| Formula | Space group | System | Method | Remark | Result | lab value |
|---|---|---|---|---|---|---|
| CaAuBi | F-43m, no. 216 | - | HSE06 with spin-orbit coupling | - | SOC-included electronic gap at the HSE06 level 0.00 eV; E_inv (HSE06, negative for inverted bands) -2.46 eV | - |
| K3Pt4In4 | I-43m, no. 217 | - | DFT-r2SCAN | - | shear modulus 24 GPa; Young's modulus E 64 GPa | - |
| Ag3ScCl6 | R-3, no. 148 | - | DFT-r2SCAN | - | shear modulus 10 GPa; Young's modulus E 27 GPa | - |
| Ag2CdSiSe2S2 | C2, no. 5 | - | DFT-r2SCAN | - | mean atomic volume 23.8 Å³/atom | - |
| Tc6Co5Ga | Pmma | - | DFT-r2SCAN | the magnetic order is undecided | largest local moment 1.46 μ_B; saturation magnetisation μ_0M_s 0.00 T; absolute spin polarisation at the Fermi level 0.00 % | - |
| YbSn | P4/mmm | - | r2SCAN+rVV10 | - | mean atomic volume 25.9 Å³/atom | volume 27.06 Å³/atom (diffraction) |
| Mn13Fe3 | Amm2, no. 38 | (100) face | DFT-r2SCAN | - | surface energy σ 1.73 J m-2 | - |
| In3PSe2S | Cm | - | r2SCAN+rVV10 | - | D_calc 5.68 g/cm^3; E_coh per atom 3.34 eV per atom; total density of states (TDOS) at EF 0.152 per eV per atom | - |
| Na3ReN3 | P21/c | - | an optimally tuned hybrid (PBE-based) | - | tuned fraction of short-range exact exchange 26.9 %; spread Ω of the Wannier function used in the optimal tuning 5.05 Å² | - |
| pyrochlore Ho2Pt2O7 | - | - | DFT-r2SCAN | - | D_calc 10.56 g/cm^3; E_hull (compound itself excluded from the hull) -145 meV atom⁻¹ | - |
| TaRhGa | P63/mmc | (11-20) surface | DFT-r2SCAN | - | work function Φ 4.94 eV | - |
| Lu3InN2 | P6_3/mmc, no. 194 | - | DFT-r2SCAN | - | total magnetic moment per atom 0.00 Bohr magnetons per atom | - |
| Fe4Ni3 | I4/mmm, no. 139 | - | DFT-r2SCAN | - | E_f -0.08 eV per atom | - |
| CdIn2Se4 | I-42m | neutral Se vacancy, Se-rich | DFT-r2SCAN | - | defect formation energy 2.34 eV | - |
| Sr3Al2O6 | I4/mmm | (001) surface | the study of adsorption in HSE06 (starting from r2SCAN's structures) | - | H2O adsorption energy (HSE06) -0.67 eV | - |
| Zr5Sn3P | P6_3/mcm, no. 193 | (10-11) face | DFT-r2SCAN | - | surface energy σ 1.62 J m-2 | - |
| Ti4N5 | I4/m | interstitial B | DFT-r2SCAN | with the framework broken | B binding energy (one added atom) 1.52 eV | - |
| Tm5S7 | C2/m | (001) surface | DFT-r2SCAN | - | adsorption energy of intact NH3 (r²SCAN) -1.33 eV | - |
| V8O15 | P-1 | - | r2SCAN+U | - | largest local moment 1.35 μ_B; saturation magnetisation μ_0M_s 0.50 T; absolute spin polarisation at the Fermi level 100 %; energy gain of the FM state over the most stable alternative spin configuration 7 meV per magnetic atom | - |
| Ba3In4Bi4 | C2/m, no. 12 | - | r2SCANh | - | E_f -0.69 eV per atom | - |
| MgInGaO4 | R3m | - | DFT-r2SCAN | - | E_f -2.25 eV per atom | - |
| SrTiN2 | P4/nmm, no. 129 | - | r2SCANh | - | E_f -1.63 eV per atom | - |
| CaGdTh(PO4)3 | P1, no. 1 | - | DFT-r2SCAN | - | shear modulus 59 GPa; Young's modulus E 152 GPa | - |
| CrAs (chromium monoarsenide) | P6_3/mmc, no. 194 | (10-10) face | DFT-r2SCAN | on (10−10), O next to Cr, H to As and Cr | energy barrier for H2O dissociation from the molecularly adsorbed state (r²SCAN) 0.48 eV | - |